When substitutional Sr on the Ba site (site 2 of 2) in Ba3 O9 Sc1 Zr2 (P-3m1) (1 in 6) is calculated with TM (remark: doubtful: it includes the strain energy of another functional's geometry), the energy of substitution is 0.34 eV. We ran OFR2 on N substituting for S in Hf2CS (R3m) (11.1% N) and found that its average DOS within approximately ±0.4 eV of the Fermi level is 0.152 states/eV per atom. When hexagonal palladium monotelluride is calculated with r²SCAN+rVV10, the average DOS within approximately ±0.4 eV of the Fermi level is 0.507 states/eV per atom. We ran DFT-r2SCAN on substitutional Ge on the Nb site in cubic BaNbO₃ (25% Ge) and found that its average DOS within approximately ±0.4 eV of the Fermi level is 0.295 states/eV per atom. When a neutral Si monovacancy in Ca2 Pd2 Si1 (Fdd2) (30-atom cell) is calculated with DFT-PBEsol, the average DOS within approximately ±0.4 eV of the Fermi level is 0.397 states/eV per atom. When a neutral N monovacancy (next to 3 Ga and 1 In) in Al1 Ga6 In1 N8 (F-43m) (32-atom cell, from the pure elements) is calculated with DFT-r2SCAN, the formation energy is 2.90 eV. We ran HSE12s+SOC on substitutional vanadium on the Au site in purple plague (AuAl₂) (Fm-3m) (1 in 8) and found that its average DOS within approximately ±0.4 eV of the Fermi level is 0.326 states/eV per atom. We ran DFT-r2SCAN on substitutional Sn on the Al site in Al2 Sc2 Zn1 (P4/mbm) (1 in 16) and found that its energy of substitution is -0.13 eV. When a neutral Sn monovacancy in Au1 Cu2 Sn3 (R-3c) (24-atom cell, from the pure elements) is calculated with DFT-r2SCAN, the formation energy is 1.34 eV. We ran rVV10 on a 2D sheet of F12 Ni1 Ta2 (P-1) (2 layers) and found that its ionization potential is 8.28 eV. We ran CHGNet 0.3.0 (machine-learned potential) on palladium and found that its volume per atom is 15.4 Å³/atom. As measured, Pd (Fm-3m) has a volume of 14.75 Å³/atom (diffraction). When Cd1 Mg2 Se4 Zn1 (P3m1) is calculated with DFT-r2SCAN, the volume per atom is 26.0 Å³/atom. We ran DFT (LDA) on the Ba2 Ca1 Nb1 O6(010) surface (C2/m) (5.9 Å film) and found that its average DOS within approximately ±0.2 eV of the Fermi level is 0.874 states/eV per atom. When Be8 O3 Se5 (Cm) is calculated with DFT-HSE06, the calculated E_gap is 2.88 eV. We ran DFT-r2SCAN on Ge1 Se1 Sn1 Te1 (R3m) and found that its calculated E_g^dir is 0.570 eV. When the Cu1 Nb1 Ru2 Ta2(110) surface (P4mm) (8.5 Å film) is calculated with DFT (LDA), the work function is 4.34 eV.